First-principles data

We ran DFT (PBEsol) on rhombohedral Al9CoRuTa (R3) and found that its near-Fermi-level density of states (DOS, window half-width ≈ 0.4 eV) is 0.551 states/eV per atom, its DOS spin polarization near EF is -22.56 % and its maximum site-projected spin moment is 1.045 Bohr magnetons. When tetragonal Cu4Y2Sb5 (I4/mmm) is calculated with DFT (PBEsol), the formation energy is -0.43 eV atom⁻¹. When SrTe (Fm-3m) at ambient pressure is measured, the smallest direct gap is 3.6 eV (optical spectroscopy). When CsCl-type SrTe (external pressure of 3 GPa) is calculated with DFT (PBEsol), the theoretical bandgap is 0.18 eV. We ran DFT (PBEsol) on MnCo2Pt8 (C2/m) and found that its min. Mn–1NN distance is 2.698 Å and its longest Mn–neighbour distance in the first coordination sphere is 2.752 Å. When tetragonal ordered Ba0.75Ca0.25TaIr (I4mm) ([100] axis strained uniaxially by +1.6%) is calculated with DFT (PBEsol), the near-Fermi-level density of states (DOS, window half-width ≈ 0.4 eV) is 0.842 states/eV per atom, the strain energy Es is 2.327 meV per atom and the uniaxial stress (+ tensile, − compressive) is 1.734 GPa. When orthorhombic SnAg2MgTe4 (Ama2) is calculated with r2SCAN meta-GGA, the atomic volume is 33.6 A^3/atom. We ran SCAN on Nb3TiSi2Sn2 (P-3m1) (P-3m1 order with 5% unlike pairs) and found that its near-Fermi-level density of states (DOS, window half-width ≈ 0.4 eV) is 0.478 states/eV per atom. When 2H-NbS2 ([11-20] axis strained uniaxially by +2%) is calculated with r2SCAN+rVV10, the near-Fermi-level density of states (DOS, window half-width ≈ 0.2 eV) is 0.900 states/eV per atom.